## MgZn2S3 (Imm2)
r2SCAN+rVV10 results
volume: 20.4 Å³/atom

## Mg7Ge2Bi2 (P-4m2)
HSE06 results
volume: 25.8 Å³/atom

## L12 Cu3Pd
PBEsol results
volume: 12.2 Å³/atom
lab value: volume 12.56 Å³/atom (diffraction)

## LaCa3Si4 (Pmm2)
r2SCAN results
volume: 24.2 Å³/atom

## Rh4Ru7Li (P-6m2)
r2SCAN results
volume: 13.6 Å³/atom

## In2TiO5 (Pnma)
r2SCANh results
volume: 11.8 Å³/atom

## Mg2AsI6Br (C2/m)
HSE06 results
volume: 39.5 Å³/atom

## Sn3InNaGe2 (C2)
r2SCAN results
volume: 29.5 Å³/atom

## Nb2CaNaO6 (Pmn2_1)
r2SCAN results
volume: 12.0 Å³/atom

## TmHF2 (P-3m1)
r2SCAN results
volume: 13.2 Å³/atom

## AgPd2Al5O10H2 (P2/m)
r2SCAN results
volume: 9.5 Å³/atom

## SrGe3Si4 (P-3m1)
r2SCAN results
volume: 22.4 Å³/atom